Ni$_{2}$Co$_{3}$Rh$_{2}$Ir (C2/m) by LDA (remark: doubtful: it includes the strain energy of another functional's geometry) -> energy of formation 0.12 eV per atom
CuAsO$_{4}$ (I$\bar{4}$), neutral Cu on the As site, 24-atom supercell by r2SCAN -> net spin moment of the cell 4 μB, largest spin moment on one atom 0.922 μB
Ba$_{2}$CaWO$_{6}$ (barium calcium tungsten oxide) (C2/m), (010) surface, film thickness 11.8 Å by HSE06 -> calculated band gap 3.96 eV [experimental value: bulk Ba2CaWO6 (I4/m): band gap 3.6 eV (powder, diffuse reflectance)]
ZrYP$_{2}$ (R$\bar{3}$m), (10$\bar{1}$0) surface, film thickness 11.0 Å by r2SCAN -> surface energy 1.99 J/m²
LiNbO3-type zinc tin trioxide (R3c), substitutional Cu on the Sn site, substitution level 1/8 by PBE0 -> calculated gap between filled and empty levels 0.000 eV, net spin moment of the cell 1 μB, largest spin moment on one atom 1.093 μB
Sc2Te, (100) film, about 8 Å thick by r2SCAN -> density of states within about 0.2 eV of the Fermi level 1.071 states/eV per atom
Pd2SrBaP2 (#164) by MACE-MPA-0 (machine-learned potential) -> elastic constant C44 26.36 GPa, Poisson's ratio (Hill average) 0.319, longitudinal speed of sound in a polycrystal 4.302 km/s, transverse speed of sound in a polycrystal 2.218 km/s, elastic Debye temperature 258.6 K
AgSbS$_{2}$ (silver antimony disulfide) (Pnma), (100) surface, film thickness 9.3 Å by HSE06 -> calculated band gap 1.57 eV [experimental value: bulk AgSbS2 (miargyrite, monoclinic, Cc): band gap 1.72 eV (powder, diffuse reflectance spectroscopy)]
Sc2NiAl (P4/mmm) by PBEsol -> energy of formation -0.49 eV per atom
Y$_{2}$S$_{2}$Se (Immm), substitutional As on the S site, substitution level 1/14 by AM05 -> net spin moment of the cell 0.998 μB, largest spin moment on one atom 0.288 μB
AgScSrTe$_{3}$ (P2$_{1}$/m), substitutional Cd on the Ag site, substitution level 1/4 by r2SCAN -> substitution energy 0.51 eV
ScGe2 (Cmcm) by optB86b-vdW -> density of states within about 0.2 eV of the Fermi level 0.383 states/eV per atom
MgAg8Sn2 (C2/m), (001) surface, 12.7 Å film by HSE06 -> work function 4.25 eV
tetragonal CsAuBr3 perovskite (I4/mmm), (100) surface, 3.8 Å film by PET-OMat-S (machine-learned potential) -> surface energy 0.08 J/m²
MoZrSi (Pnma), (010) surface, film thickness 3.5 Å by HSE06 -> density of states within about 0.2 eV of the Fermi level 0.456 states/eV per atom
CoTeO$_{3}$ (cobalt(II) tellurite) (Pnma), (001) surface, film thickness 7.9 Å by r²SCAN+rVV10 (remark: not the ground state) -> ionization potential 5.34 eV